Calculated properties

## Ru₂Co₂Cu₂AlGa (space group P4mm), 1/1 superlattice
LDA results
density of states within about 0.4 eV of the Fermi level: 1.138 states/eV per atom
spin polarisation near the Fermi level: -30.95 %
largest spin moment on one atom: 1.041 μB

## AlB2 (space group P6/mmm)
HLE17 results
density of states within about 0.4 eV of the Fermi level: 0.125 states/eV per atom

## Zr₂Ir₄SnSi (space group C2/m), 2/2 superlattice
r2SCAN results
density of states within about 0.4 eV of the Fermi level: 0.513 states/eV per atom

## CdZn₂BiSb (space group P3m1), 3/3 superlattice
rSCAN results
density of states within about 0.4 eV of the Fermi level: 0.268 states/eV per atom

## Ca₂Pd₄SnGeSi₂ (space group P4mm), 2/2 superlattice
HSE06 results
density of states within about 0.4 eV of the Fermi level: 0.393 states/eV per atom

## Ag₃Sn (space group Imm2)
r2SCAN results
density of states within about 0.4 eV of the Fermi level: 0.273 states/eV per atom

## V₂Cr₂GaSnC₂ (space group P3m1), 1/1 superlattice
r2SCAN results
density of states within about 0.4 eV of the Fermi level: 0.669 states/eV per atom
spin polarisation near the Fermi level: 26.16 %
largest spin moment on one atom: 2.643 μB

## YCu₂Ni₂In (space group Imm2), 1/1 superlattice
MS-B86bl results
density of states within about 0.4 eV of the Fermi level: 0.611 states/eV per atom

## Mn₂FeGe₃ (space group Cmmm)
r2SCAN results
density of states within about 0.4 eV of the Fermi level: 0.405 states/eV per atom
spin polarisation near the Fermi level: -13.13 %
largest spin moment on one atom: 2.398 μB

## WIr₂Ga (space group P4/mmm)
PBEsol results
density of states within about 0.4 eV of the Fermi level: 0.380 states/eV per atom

## NiPtAu₂Ag₄ (space group Pm), 1/1 superlattice
r2SCAN results
density of states within about 0.4 eV of the Fermi level: 0.525 states/eV per atom

## ScNi₄Au (space group F4̄3m)
r2SCAN results
density of states within about 0.4 eV of the Fermi level: 1.012 states/eV per atom

## AgHgAlGaO₄ (space group P3m1), 1/1 superlattice
WC results
density of states within about 0.4 eV of the Fermi level: 0.295 states/eV per atom

## FePtNiCu (space group I4̄m2)
r2SCAN+rVV10 results
density of states within about 0.4 eV of the Fermi level: 0.450 states/eV per atom
spin polarisation near the Fermi level: -42.66 %
largest spin moment on one atom: 3.265 μB

## Sn₂Bi₂Te₃Se₃ (space group Pm), 1/1 superlattice
LDA results
density of states within about 0.4 eV of the Fermi level: 0.416 states/eV per atom

## Sc₂HfTl (space group P4/mmm)
r2SCAN results
density of states within about 0.4 eV of the Fermi level: 0.956 states/eV per atom

## Ti₂Sn (space group P6₃/mmc)
TPSS results
density of states within about 0.4 eV of the Fermi level: 0.914 states/eV per atom

## Ag₂SnAs₂ (space group P3̄m1)
OFR2 results
density of states within about 0.4 eV of the Fermi level: 0.417 states/eV per atom

## Ti₂In (space group Cmcm)
PBEsol results
density of states within about 0.4 eV of the Fermi level: 1.046 states/eV per atom

## ScAgCuGa (space group F-43m)
HSE12 results
density of states within about 0.4 eV of the Fermi level: 0.249 states/eV per atom
shear modulus (Hill average): 30.20 GPa
Young's modulus (Hill average): 82.52 GPa
elastic constant C11: 119.2 GPa
elastic constant C12: 94.75 GPa
elastic constant C44: 54.40 GPa

## TiNb (space group Pmmn)
LDA results
density of states within about 0.4 eV of the Fermi level: 1.683 states/eV per atom

## Hf₂Sc₄CuAu (space group Pmmm), 1/1 superlattice
rSCAN results
density of states within about 0.4 eV of the Fermi level: 1.083 states/eV per atom

## Zr₃Cd (space group Pm3̄n)
v2-sregTM results
density of states within about 0.4 eV of the Fermi level: 1.006 states/eV per atom

## Ir3Si2 (space group P-3m1)
rSCAN results
density of states within about 0.4 eV of the Fermi level: 0.202 states/eV per atom

## RhPt₂Al₂ (space group Cmmm)
MGGAC results
density of states within about 0.4 eV of the Fermi level: 0.240 states/eV per atom

## Zn₂Sn₂Ge₂P₂BiAs (space group P1), 2/2 superlattice
PBEsol results
density of states within about 0.4 eV of the Fermi level: 0.235 states/eV per atom

## VCoSiGe (space group Pmm2), 1/1 superlattice
GAM results
density of states within about 0.4 eV of the Fermi level: 0.764 states/eV per atom

## CoNi (space group P4/nmm)
r2SCAN+rVV10 results
density of states within about 0.4 eV of the Fermi level: 0.954 states/eV per atom
spin polarisation near the Fermi level: -72.87 %
largest spin moment on one atom: 1.914 μB
measured: CoNi (alloy, Fm-3m): ordered moment 1.8 μB (for Co, neutron diffuse scattering)

## HfTaSi (space group Pnma)
r2SCAN+rVV10 results
density of states within about 0.4 eV of the Fermi level: 0.498 states/eV per atom

## NiAl₂ (space group Fm3̄m)
SCAN+rVV10 results
density of states within about 0.4 eV of the Fermi level: 0.407 states/eV per atom

## Ni₄CuAu (space group P3̄m1), 1/1 superlattice
r2SCAN+SOC results
density of states within about 0.4 eV of the Fermi level: 0.901 states/eV per atom
largest spin moment on one atom: 0.754 μB
largest orbital moment on one atom, in size: 0.053 μB

## Ni₂AlSiGe₂ (space group P1)
HISS results
density of states within about 0.4 eV of the Fermi level: 0.170 states/eV per atom